Cu2HgPbS4 [I-42m], at 1 GPa
functional: HSE06 hybrid DFT
remark: without LO-TO splitting
maximum zone-center phonon frequency (no LO-TO splitting): 324 cm^-1

O4PbZr [I-4m2]
functional: SevenNet-l3i5 (machine-learned potential)
lowest zone-centre optic mode frequency (negative when imaginary): 105.7 cm^-1

CuMgTiZn [F-43m], under an applied pressure of 15 GPa
functional: WC
density of states N(E) averaged over approximately EF ± 0.2 eV: 0.488 states/eV per atom
Fermi velocity averaged over the Fermi surface: 4.377 10⁵ m/s

TaWV2C4 [P2/m]
functional: DFT (PBEsol)
Debye temperature derived from elastic moduli: 696.0 K

Zr3Co6AlIn2 [Immm]
functional: DFT (PBEsol)
density of states N(E) averaged over approximately EF ± 0.4 eV: 0.622 states/eV per atom
electron spin polarization in an energy window around EF: 28.02 %
GH: 81.58 GPa
VRH-averaged elastic modulus E: 211.1 GPa
maximum zone-centre phonon frequency ω_max of the modelled cell: 312.7 cm^-1
maximum local spin moment: 0.608 μB

InN3W [P2_1/m]
functional: DFT (PBEsol)
transverse acoustic velocity vT in polycrystalline form: 2.271 km/s
Debye temperature derived from elastic moduli: 305.4 K

LiCd2GaS4 [I-42m]
functional: HSE03
B0: 51 GPa

Ag2NiO4Pd [P2/m], biaxially strained by +2% in the (001) plane, cell otherwise fixed
functional: r2SCAN meta-GGA
lowest zone-centre optic mode frequency (negative when imaginary): 31.70 cm^-1

Sc2HfVO [P4/mmm]
functional: CHGNet 0.3.0 (machine-learned potential)
remark: not the ground state
B0: 124 GPa

AtBr3Hf4N4 [Fmm2]
functional: rVV10
computed band gap: 2.1 eV

BaGaMgSn2 [I-4m2]
functional: HSE06 hybrid DFT
remark: doubtful: it includes the strain energy of another functional's geometry
formation energy per atom: -0.4 eV atom⁻¹

Al3GaIn4Sb8 [P-4m2]
functional: HSE06 hybrid DFT
computed minimum direct band gap: 0.943 eV

YAgSe2 [C2], on the lattice of YAgS2
functional: HSE06 hybrid DFT
computed band gap: 1.4 eV

Mo2PtRh [Cmmm]
functional: HISS
volume: 14 Å³ per atom

TiRuFeAl [I-4m2]
functional: DFT (PBEsol)
density of states N(E) averaged over approximately EF ± 0.4 eV: 0.939 states/eV per atom
electron spin polarization in an energy window around EF: -42.92 %
maximum local spin moment: 0.802 μB

Ga3RhSr [I4mm]
functional: r2SCAN meta-GGA
electron-phonon resistivity at 300 K: 28 μΩ-cm

MgV3N [Pm-3m]
functional: N12
computed band gap: 0.0 eV

BaCaN2Sb2 [P-4m2]
functional: PET-MAD-S 1.6 (machine-learned potential)
remark: without LO-TO splitting
maximum zone-center phonon frequency (no LO-TO splitting): 286 cm^-1

AsISe [P2_1/m]
functional: r2SCAN+D3(BJ)
volume: 30 Å³ per atom
observed: AsISe (P21/c): volume 30.09 Å³/atom (diffraction)

Heusler InPt2Sc
functional: WC
remark: doubtful: it includes the strain energy of another functional's geometry
formation energy per atom: -0.9 eV atom⁻¹

HfNi4Sb4TiZr [I-4]
functional: HSE06 hybrid DFT
volume: 19 Å³ per atom

Ba2O6PtTi [Fm-3m]
functional: r2SCAN meta-GGA
volume: 13 Å³ per atom

MgIn2SeSTe2 [P1]
functional: DFT-LDA
remark: doubtful: it includes the strain energy of another functional's geometry
ΔH_mix relative to MgIn2Se2Te2 (C2) and MgIn2S2Te2 (C2): 0.285 meV atom⁻¹

Ag2GaSScSe3 [P1]
functional: DFT (PBEsol)
lowest zone-centre optic mode frequency (negative when imaginary): 19.93 cm^-1
mean clamped-ion dielectric constant: 8.082
orientationally averaged refractive index in the long-wavelength limit: 2.843